Calculated properties

Crystal; Space group; Method; Result; lab value
Y3AlSe6; Cmc21; HSE06; calculated minimum direct energy gap 2.66 eV; -
CuInSnS4; Imma; HSE06; "calculated minimum direct energy gap 1.53 eV; calculated band gap in the presence of spin-orbit coupling 1.33 eV"; "CuInSnS4 (I-4): band gap 1.4 eV (nanostructure, UV-vis absorption); CuInSnS4 (alloy, Fd-3m): band gap 1.58 eV (80 K, photoluminescence)"
TlPaO3; Pm-3m; HSE06; "calculated minimum direct energy gap 4.20 eV; calculated band gap in the presence of spin-orbit coupling 3.86 eV"; -
strontium pyrotantalate; Cmcm; HSE06; "calculated minimum direct energy gap 4.46 eV; calculated band gap in the presence of spin-orbit coupling 4.43 eV"; band gap 4.6 eV
arsenopyrite-type RuSbS; -; HSE06; calculated minimum direct energy gap 1.72 eV; -
La2SbN; P4/nmm; HSE06; calculated minimum direct energy gap 0.13 eV; -
K2Mn2C12O12·2H2O; P21/c; HSE06; calculated minimum direct energy gap 3.69 eV; -
ZnInAsSe; R3m; r2SCAN+rVV10; calculated minimum direct energy gap 0.62 eV; -
PbGa2O4; Ama2; HSE06; "calculated minimum direct energy gap 4.86 eV; calculated band gap in the presence of spin-orbit coupling 4.56 eV; density 6.33 g/cm3; energy relative to competing phases -18 meV per atom"; -
CsLa3O5; Pnma; HSEsol; "calculated minimum direct energy gap 5.10 eV; calculated band gap in the presence of spin-orbit coupling 4.97 eV; density 5.60 g/cm3; energy relative to competing phases 59 meV per atom"; -
YBiSe3; Pnma; HSE06+D3; "calculated minimum direct energy gap 1.88 eV; calculated band gap in the presence of spin-orbit coupling 1.29 eV; density 7.13 g/cm3; energy relative to competing phases 9 meV per atom"; -
Bi3SbSe6; R-3m; HSE06; calculated minimum direct energy gap 0.61 eV; -